First-principles data

When Li2CrOF5 (Cm) is calculated with PBEsol (remark: without LO-TO splitting), the highest-frequency Γ mode without LO–TO splitting is 1067 cm^-1.

When Ag2CdSiTe4 (I-42m) is calculated with SevenNet-l3i5 (machine-learned potential) (remark: without LO-TO splitting), the highest-frequency Γ mode without LO–TO splitting is 321 cm^-1.

When CaHOBr (P63mc) (fixed SrHOBr cell) is calculated with PBEsol (remark: without LO-TO splitting), the highest-frequency Γ mode without LO–TO splitting is 3580 cm^-1.

When TiAl3-type TaPd3 (biaxially strained by -1.5% in the (001) plane) is calculated with PBEsol (remark: without LO-TO splitting), the highest-frequency Γ mode without LO–TO splitting is 232 cm^-1.

When Sr6Ca2N4Se (R3m) (under biaxial strain of +1.6% in the (0001) plane, other dimensions fixed) is calculated with r2SCAN (remark: without LO-TO splitting), the highest-frequency Γ mode without LO–TO splitting is 422 cm^-1.

We ran PET-MAD-S 1.6 (machine-learned potential) on K2PbSnBi2 (P3m1) (remark: without LO-TO splitting) and found that its highest-frequency Γ mode without LO–TO splitting is 138 cm^-1.

When Y2ScInO (P4/mmm) is calculated with PBEsol (remark: without LO-TO splitting), the highest-frequency Γ mode without LO–TO splitting is 414 cm^-1.

We ran HSE06 on MoP (Cmcm) (remark: without LO-TO splitting) and found that its highest-frequency Γ mode without LO–TO splitting is 455 cm^-1. When MoP (P-6m2) is measured, the highest zone-centre phonon is 409 cm⁻¹ (single crystal, Raman at room temperature).

When HfZr3Ge2N2 (P3m1) is calculated with PBEsol (remark: without LO-TO splitting), the highest-frequency Γ mode without LO–TO splitting is 540 cm^-1.

We ran PBEsol on SrCaCl2 (R-3m) (remark: without LO-TO splitting) and found that its highest-frequency Γ mode without LO–TO splitting is 222 cm^-1.

When TiAuAl (F-43m) is calculated with r2SCAN (remark: without LO-TO splitting), the highest-frequency Γ mode without LO–TO splitting is 277 cm^-1.

We ran r2SCAN+D3(BJ) on orthorhombic Sb2Se3 (Pnma) (+2% strain applied along the [001] axis) (remark: without LO-TO splitting) and found that its highest-frequency Γ mode without LO–TO splitting is 233 cm^-1. In experiments on unstrained Sb2Se3 (orthorhombic Pbnm, Pnma), the highest zone-centre phonon is 213.3 cm⁻¹ (single crystal, Raman spectroscopy).

We ran PBEsol on MgHg3RhNi (C2/m) (under 12 GPa pressure) (remark: without LO-TO splitting) and found that its highest-frequency Γ mode without LO–TO splitting is 378 cm^-1.

We ran MACE-MPA-0 (machine-learned potential) on rutile (TiO2) (remark: without LO-TO splitting) and found that its highest-frequency Γ mode without LO–TO splitting is 761 cm^-1. Measurements on TiO2 (P42/mnm) find a highest zone-centre phonon of 826 cm⁻¹ (rutile, Raman).

We ran r2SCAN on Ga3Al2P2Sb3 (R3m) (remark: without LO-TO splitting) and found that its highest-frequency Γ mode without LO–TO splitting is 424 cm^-1.

We ran PBEsol on CsAuBr6 (R-3) (remark: without LO-TO splitting) and found that its highest-frequency Γ mode without LO–TO splitting is 218 cm^-1.

We ran PBEsol on Hg4ZnS4Te (Imm2) (on the lattice of Cd4ZnS4Te) (remark: without LO-TO splitting) and found that its highest-frequency Γ mode without LO–TO splitting is 284 cm^-1.

We ran r2SCAN on ZnIn3AsTe4 (P1) (remark: without LO-TO splitting) and found that its highest-frequency Γ mode without LO–TO splitting is 218 cm^-1.

When Ag2CO3 (P21/m) (+1.5% shear strain between [001] and [010]) is calculated with PET-OMat-S+D3(BJ) (machine-learned potential) (remark: without LO-TO splitting), the highest-frequency Γ mode without LO–TO splitting is 1482 cm^-1.

When Pb8S3SeTe4 (R-3m) is calculated with r2SCAN (remark: without LO-TO splitting), the highest-frequency Γ mode without LO–TO splitting is 161 cm^-1.

When CsTlTiF6 (P312) (fixed CsTlZrF6 cell) is calculated with r2SCAN (remark: without LO-TO splitting), the highest-frequency Γ mode without LO–TO splitting is 577 cm^-1.

When HfSiO4 (Pnc2) (on the lattice of SiGeO4) is calculated with PBEsol (remark: without LO-TO splitting), the highest-frequency Γ mode without LO–TO splitting is 1095 cm^-1. In experiments on unstrained HfSiO4 (I41/amd), the highest zone-centre phonon is 1018 cm⁻¹ (Raman spectroscopy).

When tetragonal LaNbO4 (-1.5% strain applied along the [001] axis) is calculated with PBEsol (remark: without LO-TO splitting), the highest-frequency Γ mode without LO–TO splitting is 790 cm^-1. Experimentally, unstrained LaNbO4 (monoclinic fergusonite, C2/c) has a highest zone-centre phonon of 803.4 cm⁻¹ (powder, 300 K, Raman spectroscopy).

We ran PBEsol on Sc2RuCo (P4/mmm) (remark: without LO-TO splitting) and found that its highest-frequency Γ mode without LO–TO splitting is 324 cm^-1.